DFT results

Compound & Space group & System & Functional & Remark & Result & measured \\
\hline
Al4Se3S & P3m1 & on the lattice of Ga4Se3S & r2SCAN+D3(BJ) & - & mean electron mass 0.57 electron masses & - \\
SnPb7 & Pmm2 & - & MACE-MPA-0 (machine-learned potential) & - & energy of formation 0.3 eV per atom & - \\
Na2TaNbO6 & R-3 & - & vdW-DF-cx & doubtful: it includes the strain energy of another functional's geometry & energy of formation -2.7 eV per atom & - \\
Ba3HfTi2O9 & P4mm & -2% uniaxial strain along [001] & DFT-PBE & - & calculated band gap 1.8 eV & - \\
CuPt-ordered InGaP2 & R3m & +2% biaxial strain in the (0001) plane & GFN1-xTB (tight binding) & without LO-TO splitting & top optical phonon 334 cm⁻¹ & unstrained InGaP2 (alloy, F-43m): highest zone-centre phonon 372 cm⁻¹ (infrared transmission) \\
Ba2ZrTiO6 & P4/mmm & +0.75% uniaxial strain along [110] & rigid-ion Morse (force field) & - & volume 14 Å³ per atom & - \\
Ba3Zr2S7 & I4/mmm & - & DFT-PBEsol & - & energy of formation -1.9 eV per atom & - \\
Ga2Al4NAs5 & P3m1 & - & PET-OMat-S (machine-learned potential) & - & energy of formation -0.4 eV per atom & - \\
W3MoSe8 & Pmm2 & +2% biaxial strain in the (010) plane & CHGNet 0.3.0+D3(BJ) (machine-learned potential) & - & volume 20 Å³ per atom & - \\
In3PSb2 & Cmmm & - & MACE-MPA-0 (machine-learned potential) & doubtful: the cell's symmetry or starting geometry may have kept it from a lower structure & volume 26 Å³ per atom & - \\
NbSi3C2Ge2 & Amm2 & at 2.5 GPa & DFT-PBE & - & density of states within about 0.2 eV of the Fermi level 0.320 states/eV per atom & - \\
Gd2GaAlO6 & R3 & - & DFT (r2SCAN) & - & largest spin moment on one atom 6.757 μB & - \\
Al2PAs & R3m & - & HSE06@PBE & - & calculated smallest direct gap 2.878 eV & - \\
Na2Si2O5 & P4/mmm & - & HSEsol & - & calculated smallest direct gap 4.283 eV & - \\
HfZrC2 & R-3m & +2.25% shear strain between [1-100] and [11-20] & DFT-PBEsol & - & density of states within about 0.2 eV of the Fermi level 0.150 states/eV per atom; energy relative to the unstrained cell 3.611 meV/atom; shear stress 4.091 GPa; mean Fermi velocity 5.850 10⁵ m/s & - \\
HgZnSSe & P3m1 & +0.8% biaxial strain in the (0001) plane & Stillinger-Weber (force field) & - & volume 24 Å³ per atom & - \\
CsF & - & sheet & DFT-PBEsol & - & ionization potential 5.2 eV & - \\
Ru2Co2NiSi10 & R3m & -1.5% uniaxial strain along [0001] & DFT-PBE & - & mean transverse strain 0.478 % & - \\
PbSiSb2 & P3m1 & - & DFT (r2SCAN) & - & density of states within about 0.2 eV of the Fermi level 0.226 states/eV per atom & - \\
Pt3Cd3In2 & Pmm2 & - & MACE-MPA-0 (machine-learned potential) & - & shear modulus (Hill average) 16.17 GPa; Young's modulus (Hill average) 46.02 GPa & - \\
RuCuAl4 & P4/mmm & - & MACE-MPA-0 (machine-learned potential) & - & lowest optical phonon at the zone centre (negative if imaginary) 113.0 cm⁻¹ & - \\
Fe2Si5 & P4/mmm & +3% biaxial strain in the (001) plane & DFT-PBE & - & volume 14 Å³ per atom & - \\
ReWSe2Te2 & P-6m2 & - & SCAN & doubtful: it includes the strain energy of another functional's geometry & energy of formation 0.0 eV per atom & - \\
Cd2Si2P3I3 & Cm & - & rev-vdW-DF2 & - & mean distance from the P site to its first shell of neighbours 2.573 Å & - \\